Calculated properties

* NbRh2Al3 (P4/mmm): PBEsol+DMFT theoretical bandgap energy 0.0 eV
* B3N2P (I-4m2), P = 20 GPa: rSCAN theoretical bandgap energy 1.4 eV
* ZrNbW2N2 (Amm2): optPBE-vdW theoretical bandgap energy 0.0 eV
* K2PbSe2O8 (R-3m), -2.4% (11-20) biaxial strain, out-of-plane dimension fixed: hybrid DFT (HSE06) theoretical bandgap energy 5.3 eV
* Ca2HgGe (Fm-3m): HISS+SOC theoretical bandgap energy 0.2 eV
* YMoB4 (P6/mmm): hybrid DFT (HSE06) theoretical bandgap energy 0.0 eV [experiment: YMoB4 (Pbam): band gap 0.28 eV (resistivity vs temperature)]
* NbS2 (R-3m): DFT (r2SCAN) theoretical bandgap energy 0.0 eV [experiment: NbS2 (P63/mmc): band gap 0 eV (a metal, no gap)]
* wulfenite (PbMoO4), P = 6 GPa: DFT (LDA) theoretical bandgap energy 2.3 eV
* Ba2Mg2SeS3 (Pmm2): DD-r2SCANH theoretical bandgap energy 3.8 eV
* CO2 (I-4m2): DFT-PBEsol theoretical bandgap energy 7.7 eV
* TiRhCuAl (F-43m): r2SCAN+rVV10 theoretical bandgap energy 0.0 eV
* BaSrTe2 (R3m), constrained to the BaCaTe2 lattice: MGGAC theoretical bandgap energy 2.3 eV
* InGa3PSb3 (Cm): hybrid DFT (HSE06) theoretical bandgap energy 0.0 eV
* InGa5As6 (Pmm2), constrained to the InGa5P6 lattice: DFT (LDA) theoretical bandgap energy 1.0 eV
* BeHgZnS3 (Imm2): hybrid DFT (HSE06) theoretical bandgap energy 2.3 eV
* Y3Ag3ZrTe8 (R-3m): hybrid DFT (HSE06) theoretical bandgap energy 1.1 eV
* Zn2As2O7 (C2/m): GW (G₀W₀@r2SCAN) theoretical bandgap energy 4.7 eV
* ScGaAl2N4 (Cmmm), P = 8 GPa: HSEsol theoretical bandgap energy 3.4 eV
* CdZnSe2 (I-42d): hybrid DFT (HSE06) theoretical bandgap energy 1.8 eV [experiment: CdZnSe2 (alloy, F-43m): band gap 2.1 eV (experimental value quoted from Adachi's 2009 compilation)]
* As3AlN3Sb (Cm): hybrid DFT (HSE06) (remark: doubtful: so small a gap may close between the k-points) theoretical bandgap energy 0.0 eV
* Zr2VCN2 (Cm): DFT (r2SCAN) theoretical bandgap energy 0.0 eV
* BaAgZn2Ga (Imm2), P = 4 GPa: AM05 theoretical bandgap energy 0.0 eV
* YGaN2 (P-4m2): GW (G₀W₀@PBEsol) theoretical bandgap energy 1.2 eV
* Ti2NP (R3m): hybrid DFT (HSE06) theoretical bandgap energy 0.0 eV